Formula & Space group & Case & lab value & Theory & Remark & Result \\
\hline
TiPtGe & P-6m2 & - & - & PBEsol & - & V/N 15.1 Å^3/atom \\
BeCd3TeSe3 & R3m & - & - & Hartree-Fock+SOC & - & V/N 29.1 Å^3/atom \\
Nb$_{4}$Ti$_{3}$Mo$_{2}$ & P-3m1 & - & - & LDA & - & calculated band gap E$_{g}$ 0.00 eV \\
Cu$_{2}$CdZrS$_{2}$Se$_{2}$ & Fmm2 & - & - & WC & - & m$_{e}$* 0.73 m0 \\
WAu$_{5}$ & Cmmm & - & - & BLYP & - & calculated band gap E$_{g}$ 0.00 eV \\
YAlO3 & Imma & -3% uniaxial strain along [100], other dimensions held & unstrained YAlO3 (perovskite): refractive index = 1.94 (emission peak 347 nm) & HSE06+BSE & - & index of refraction at 589 nm (excitons included) 2.065 \\
SrLaAuGa & F-43m & constrained to the CaLaAuGa lattice & - & MS-PBEl & - & D(E) averaged from about 0.2 eV below to about 0.2 eV above E$_{F}$ 0.647 states/eV per atom; mean Fermi velocity ⟨v$_{F}$⟩ 4.987 10⁵ m/s \\
In2Sb2SeSTe4 & Cm & - & - & HSE06+D3(BJ) & - & ΔH$_{f}$ -0.35 eV per atom \\
NbAlN$_{2}$ & P3m1 & - & - & HSE06 & - & V/N 11.9 Å^3/atom \\
AlN & P4$_{2}$/mnm & (110)-plane biaxial strain: -1% & AlN (F-43m): highest zone-centre phonon = 646 cm⁻¹ (film, infrared spectroscopic ellipsometry) & r²SCAN & without LO-TO splitting & ω$_{max}$(Γ) 851 1/cm \\
V$_{2}$W & P-3m1 & - & - & TPSS & - & calculated band gap E$_{g}$ 0.00 eV \\
Hf$_{3}$TiIn & Imm2 & - & - & TPSS & - & D(E) averaged from about 0.2 eV below to about 0.2 eV above E$_{F}$ 1.099 states/eV per atom \\
Li$_{2}$HfCl$_{6}$ & R-3 & uniaxial strain ε = -3% along [11-20] & - & HSE06+D3 & without LO-TO splitting & ω$_{max}$(Γ) 342 1/cm \\
CoRh$_{7}$ & Fm-3m & - & - & LDA & not the ground state & D(E) averaged from about 0.2 eV below to about 0.2 eV above E$_{F}$ 1.453 states/eV per atom; maximum spin magnetic moment on a single atom 0.000 μB; spin polarization P close to the Fermi level 5.49 % \\
CuInS$_{2}$ & P3m1 & - & CuInS2 (I-42d): highest zone-centre phonon = 328 cm⁻¹ (infrared spectroscopy) & r²SCAN & without LO-TO splitting & ω$_{max}$(Γ) 339 1/cm \\
chalcopyrite AgGaTe$_{2}$ & - & - & thermal conductivity = 1 W/(m K) (chalcopyrite, 300 K) & r²SCAN & - & lowest optical phonon frequency at Γ (imaginary shown as negative) 30.34 1/cm; average lattice thermal conductivity at 300 K 1.973 W/mK; phonon thermal conductivity perpendicular to the c-axis at 300 K 1.988 W/mK; lattice thermal conductivity (κ$_{xx}$ + κ$_{yy}$ + κ$_{zz}$)/3 at 300 K with one isotope per element 1.984 W/mK \\